Simulation summary

1. Sc2TiN2O2 (P-6m2): HSE06 calculated direct gap E_g,dir 2.444 eV
2. chalcopyrite silver gallium ditelluride: PBE calculated direct gap E_g,dir 0.176 eV [experiment: band gap = 1.36 eV]